Simulation summary

- magnesium rubidium silver fluoride (Mg2RbAgF6) (P4/mmm, tetragonal), periodic 1/1 multilayer: HSE06@PBE computed band gap 5.16 eV
- wurtzite GaAs (P63mc): GLLB-SC computed band gap 1.01 eV [experimental value: GaAs (phase not stated): band gap = 1.42 eV (approximate, undoped)]
- Hg2 S1 Se2 Te1 Zn2 (P3m1, trigonal), periodic 1/1 multilayer: DFT (PBE) computed band gap 0.00 eV
- Bi2S3, sheet, two layers, parallel, S over S: LDA (VWN) computed band gap 0.84 eV
- S3 Se1 Sn2 (P3m1, trigonal): PBE0 computed band gap 1.92 eV
- Al2 As1 P1 (P-4m2, tetragonal), periodic 1/1 multilayer: HSE06 hybrid DFT computed band gap 1.96 eV
- cubic perovskite MgAgF3 (Pm-3m, cubic): DFT (PBEsol) computed band gap 1.97 eV
- Bi1 Sb1 Se3, sheet: HSE06 hybrid DFT computed band gap 1.21 eV
- Ge1 Si1 (P-6m2, hexagonal): PW91 computed band gap 0.35 eV [experimental value: Si0.5Ge0.5 (alloy, amorphous): optical gap = 1.43 eV (film, hydrogenated a-Si,Ge:H, about 50 at.% Ge, magnetron sputtered, Tauc plot)]
- SnO2, sheet, two layers, turned 180°, O over Sn: HSEsol computed band gap 3.72 eV
- SiGeO4 (F-43m), 1 + 1 superlattice: HSE06 hybrid DFT computed band gap 6.05 eV
- gallium(II) sulfide, sheet, 2L, θ = 180°, S atop Ga: LDA+SOC computed band gap 1.96 eV
- Y3Si2F (P-4m2): SCAN computed band gap 0.00 eV
- 2H-copper gallium oxide (P63/mmc, hexagonal): GW (G₀W₀@PBE) computed band gap 2.11 eV [experimental value: CuGaO2 (phase not stated): optical gap = 3.6 eV (direct absorption edge, at F and L points)]
- GST124, sheet: HSE06 hybrid DFT computed band gap 0.67 eV
- ScVGe2 (Pmn21): DFT (PBE) computed band gap 0.00 eV
- antimony selenide, sheet: PBE+D3(BJ) computed band gap 0.58 eV
- niobium disulfide, sheet, 2L, θ = 180°, S atop Nb: DFT (PBE) computed band gap 0.00 eV
- Ge4SSe3 (Pm): GW (G₀W₀@PBE) computed band gap 1.05 eV [experimental value: GeS0.25Se0.75 (alloy, Pnma): band gap = 1.27 eV (nanostructure, diffuse reflectance)]
- Ag2Ga2SeSTe2 (P3m1), 1 + 1 superlattice: DFT (PBE) computed band gap 0.00 eV
- indium monotelluride, sheet, 2L, θ = 180°, Te atop In: HSE03 computed band gap 1.40 eV
- indium monoselenide, sheet, parallel bilayer, Se-on-Se stacking: DFT-LDA computed band gap 1.05 eV
- cubic strontium stannate: HSE06@PBE computed band gap 2.78 eV [experimental value: SrSnO3 (Pnma): optical gap = 3.88 eV (298 K, direct allowed, undoped sample, UV-visible absorption)]
- CsSnI2Br perovskite (P4/mmm, tetragonal): PBE0 computed band gap 1.33 eV [experimental value: CsSnI2Br (phase not stated): optical gap = 1.37 eV (Tauc plot)]
- lithium copper mercury antimonide (Li2CuHgSb2) (P3m1, trigonal), periodic 2/2 multilayer: PBEsol+D3(BJ) computed band gap 0.00 eV
- Li4Hf2TaV (Pmm2), 1 + 1 superlattice: MS2 computed band gap 0.00 eV
- ScVAlAs (Pm): SCAN computed band gap 0.00 eV
- As1 Ga2 P1 (P-4m2, tetragonal), periodic 4/4 multilayer: HSE06@PBE computed band gap 1.84 eV [experimental value: GaP0.5As0.5 (alloy, F-43m): band gap = 2.05 eV]
- indium gallium sulfide (InGaS2), sheet, bilayer, one layer rotated by 180°, S at the hollow site: HSE06@PBE computed band gap 2.19 eV
- titanium niobium silicide (TiNbSi2) (Immm, orthorhombic): r2SCAN meta-GGA computed band gap 0.00 eV
- tungsten molybdenum selenide (WMoSe4) (P-6m2, hexagonal): HSE06@PBE computed band gap 1.20 eV [experimental value: Mo0.5W0.5Se2 (monolayer, P63/mmc): optical gap = 1.63 eV (monolayer, 12 K, photoluminescence)]
- Ge1 K1 Sb1 (P63mc, hexagonal): GW (G₀W₀@PBE) computed band gap 0.41 eV